DFT results

rhombohedral BaTiO₃ by PET-OMat-S (machine-learned potential) → volume 13.6 Å³/atom [measured: volume = 12.83 Å³/atom (diffraction)]
GeSb₂SeTe₃ (space group R3m), -1.6% biaxial strain in the (0001) plane by rev-vdW-DF2 → volume 28.5 Å³/atom
LaSbSc2O6 (space group R32), at 4 GPa by PET-MAD-S 1.6 (machine-learned potential) → volume 12.7 Å³/atom
TiMo₂N₃ (space group P6̄m2) by MACE-MPA-0 (machine-learned potential) → volume 9.9 Å³/atom
GeSi₃ (space group P3m1) by PET-MAD-S 1.6 (machine-learned potential) → volume 20.8 Å³/atom
Ti4Co5Pt (space group P4/mmm), +1% biaxial strain in the (001) plane by SevenNet-l3i5 (machine-learned potential) → volume 13.3 Å³/atom
14H-SiC, at 7.5 GPa by CHGNet 0.3.0 (machine-learned potential) → volume 10.2 Å³/atom [measured: SiC (P3m1) at ambient pressure: volume = 10.35 Å³/atom (diffraction)]
AlB₂N₃ (space group Fmm2), at 3 GPa by rVV10 → volume 9.8 Å³/atom
TiCuAl₂ (space group Imm2), +3% uniaxial strain along [010] by DFT (PBE) → volume 15.3 Å³/atom
Ti₃MoCN₃ (space group Amm2), -3% biaxial strain in the (001) plane by DFT (PBEsol) → volume 9.2 Å³/atom
alpha-quartz SiO₂ (space group P3₂21), +0.75% biaxial strain in the (11-20) plane by PET-MAD-S 1.6 (machine-learned potential) → volume 12.8 Å³/atom [measured: unstrained SiO2 (P3221): volume = 12.57 Å³/atom (diffraction)]
TaNbN₂ (space group P4/mmm) by PET-OMAD-S (machine-learned potential) → volume 10.5 Å³/atom